Calculated properties

Crystal; Symmetry; Case; Theory; Remark; Result; expt.
HfZr2TiSi4; Pm; neutral Hf monovacancy, 32-atom supercell, elemental reference states; r2SCAN; -; formation energy 3.7 eV; -
PbCl2; -; Te substituting for Cl in a sheet, 4.17% Te; PBEsol; -; "thickness t measured between outermost atomic centres 3.776 Å; average distance from the dopant site to its 3 nearest neighbors 3.096 Å; ΔA_atom/A_atom -0.144 %"; -
vacancy-ordered double perovskite Cs2SnI6; -; (111)-oriented surface, slab thickness = 13.3 Å; HSE03; -; calculated direct band gap 0.893 eV; -
CrTiS4; Cmmm; neutral Cr monovacancy, calculated in a cell of 24 atoms; vdW-DF-C09; -; "density of states within about 0.4 eV of the Fermi energy 0.525 states/eV per atom; electron spin polarization in an energy window around E_F 36.69 %; net spin magnetisation per cell 3.046 μB; largest on-site spin moment 2.153 μB"; -
Sb4S3Te3; Cm; two-dimensional crystal, layer number N = 1; r2SCAN+D4; doubtful; E_vac − E_VBM 5.9 eV; -
cubic BAs; -; substitutional Te on the As site, 6.25% Te doping; PBEsol; -; "calculated largest E_g near the Fermi energy 1.033 eV; calculated HOMO-LUMO gap 0.000 eV"; undoped BAs (cubic (zinc blende), F-43m): band gap = 1.82 eV (single crystal, 300 K, UV-visible absorption)
Cs3Rb3O2Br2; Fmmm; -; PBE; -; volume 38 Å³ per atom; -
layered hexagonal AlN; -; substitutional Er on the Al site, 1/16 substitution; PBE; -; "net spin magnetisation per cell 3 μB; largest on-site spin moment 2.849 μB"; -
IrPd; R-3m; (11-20)-oriented surface, slab thickness = 8.2 Å; r2SCAN; doubtful: it includes the strain energy of another functional's geometry; specific surface energy 2.3 J/m2; -
Cs3Mg3BrCl8; Cm; -; revTPSS; doubtful: it includes the strain energy of another functional's geometry; E_f -2.0 eV per atom; -
Sc4InN5; C2/m; (100)-oriented surface, slab thickness = 13.8 Å; PBEsol; -; specific surface energy 3.3 J/m2; -
GaAlPAs; Pmm2; substitutional Zn on the Al site, 1/8 substitution; SCAN; doubtful: it includes the strain energy of another functional's geometry; substitutional energy 1.4 eV; -
Y2Si3N4O3; P-421m; B substituting for Si (next to 4 N), 1 in 12; PBE; -; "lattice constant a 7.585 Å; lattice constant c 4.946 Å; average distance from the dopant site to its 4 nearest neighbors 1.579 Å; ΔV_atom/V_atom -1.362 %"; -
Sn2GeSi; P3m1; -; PBEsol; -; "c13 33.94 GPa; c33 112.5 GPa; c44 22.85 GPa; ν_H 0.319; empirically predicted hardness H_V 3.285 GPa; longitudinal sound speed in the polycrystalline material 4.009 km s⁻¹"; -
HfMoN2; P-6m2; neutral Hf-on-Mo antisite, 36-atom cell; PBEsol; -; "average outward breathing displacement of the defect's nearest neighbours 0.041 Å; max. displacement of host atoms 0.042 Å"; -
Ba2YInTe5; P2_1; neutral Ba monovacancy (site 2 of 2), calculated in a cell of 36 atoms; HSE03; -; "calculated largest E_g near the Fermi energy 0.992 eV; calculated HOMO-LUMO gap 0.000 eV; largest on-site spin moment 0.322 μB"; undoped Ba2YInTe5 (Cmc21): band gap = 1.36 eV (powder, diffuse reflectance)